First-principles data

Compound	Symmetry	System	Method	Remark	Result	lab value
thallium indium chloride TlInCl6	C2, no. 5	-	M05	-	theoretical smallest direct gap 4.959 eV	-
scandium titanium niobium oxide ScTi2NbO7	Cmcm, no. 63	-	PBEsol+DMFT	-	largest lasting moment of a d shell in the paramagnet 0.137 μB; largest instantaneous moment of a d shell 1.501 μB	-
Ta3WSe8	R-3m	-	HSE	-	theoretical band gap 0.0 eV	-
Cd4MgSSe4	R3m, no. 160	on the lattice of MgZn4SSe4	HSE	-	theoretical band gap 2.2 eV	-
cesium potassium sodium phosphide CsKNaP	P-3m1, no. 164	-	r²SCAN	doubtful	hole mass (harmonic mean over directions) 1.271 m_e	-
post-perovskite Mn2O3	-	-	r²SCAN	-	theoretical band gap 0.2 eV	Mn2O3 (ζ, perovskite, P-1): band gap 0.45 eV (direct)
Cu3CaTe4	P-43m	-	HSE	-	energy of formation -0.2 eV/atom	-
WNiCoCu	F-43m	-	GGA-PBEsol	doubtful	net moment 0.2 μB/atom	-
barium vanadium oxide BaV3O8	C2/m, no. 12	-	SevenNet-0 (machine-learned potential)	-	lowest optical phonon at the zone centre (negative if imaginary) 25.23 cm⁻¹	-
rubidium ytterbium sulfide RbYbS2	P6_3/mmc, no. 194	-	MACE-MPA-0 (machine-learned potential)	doubtful: it relaxed to a cell whose proportions differ from the given one's by over 8%	lowest optical phonon at the zone centre (negative if imaginary) 26.03 cm⁻¹	-
WC-type ZrSe	-	-	LDA	-	density of states within about 0.2 eV of the Fermi level 0.112 states/eV per atom; shear modulus (Hill average) 83.70 GPa; Young's modulus (Hill average) 208.7 GPa; elastic constant C11 197.0 GPa; elastic constant C12 81.86 GPa; elastic constant C13 108.5 GPa	-
La3Ni2S6	I4/mmm	+2.4% biaxial strain in the (001) plane	PET-OMat-S (machine-learned potential)	-	volume 23 Å³/atom	-
ordered In0.6Ga0.4Sb	C2, no. 5	-	SevenNet-l3i5 (machine-learned potential)	-	shear modulus (Hill average) 14.44 GPa; Young's modulus (Hill average) 37.95 GPa; Poisson's ratio (Hill average) 0.314; Vickers hardness (empirical estimate) 2.181 GPa; longitudinal speed of sound in a polycrystal 3.144 km/s; transverse speed of sound in a polycrystal 1.638 km/s	-
scandium tin tantalum oxide ScSn2TaO6	P4/mmm, no. 123	-	LDA	-	theoretical band gap 1.5 eV	-
MoWAs2Br2	P3m1, no. 156	+2% biaxial strain in the (0001) plane, other dimensions held	PET-MAD-S 1.6+D3(BJ) (machine-learned potential)	-	energy relative to the unstrained cell 10.43 meV/atom; mean in-plane stress, positive in tension 3.856 GPa	-
Sn3TiS7Se	R3m, no. 160	+2% uniaxial strain along [0001]	HSE	-	lattice constant a 7.408 Å; lattice constant c 17.76 Å; density 4.175 g/cm³; mean distance to the nearest neighbour 2.514 Å; shortest distance from Sn to its first shell of neighbours 2.557 Å; longest distance from Sn to its first shell of neighbours 2.664 Å	-
1T-HfS2	-	-1% uniaxial strain along [0001]	TASK	-	mean electron mass 0.63 m_e	-
HgZn3S3Te	P3m1	-	Stillinger-Weber (force field)	-	lowest optical phonon at the zone centre (negative if imaginary) 49.34 cm⁻¹	-
Heusler SnCo2Mn	-	+1.5% biaxial strain in the (111) plane	HSEsol	-	net moment 1.5 μB/atom	unstrained SnCo2Mn (Fm-3m): saturation moment per atom 1.258 μB (5 K, SQUID magnetometry)
Ta2MoSi2C5	P3m1	P3m1 order with 36% unlike pairs	PET-OMAD-S (machine-learned potential)	-	shear modulus (Hill average) 73.08 GPa; Young's modulus (Hill average) 196.5 GPa; elastic constant C11 334.5 GPa; elastic constant C12 124.4 GPa; elastic constant C13 154.0 GPa; elastic constant C33 373.1 GPa	-
magnesium cadmium mercury selenide MgCd2Hg2Se5	I-4m2, no. 119	-	HSE	-	lattice constant a 4.334 Å; lattice constant c 30.52 Å; density 6.055 g/cm³; mean distance to the nearest neighbour 2.641 Å; shortest distance from Cd to its first shell of neighbours 2.660 Å; longest distance from Cd to its first shell of neighbours 2.664 Å	-
Al3BNAs3	Cm, no. 8	-	optB88-vdW	-	theoretical band gap 0.0 eV	-
titanium cobalt tin silicide Ti4Co8Sn3Si	R-3m, no. 166	-	SevenNet-l3i5 (machine-learned potential)	without LO-TO splitting	top optical phonon 350 cm-1	-
δ-MoN	P6_3mc, no. 186	-	BEEF-vdW	-	density of states within about 0.4 eV of the Fermi level 0.415 states/eV per atom	-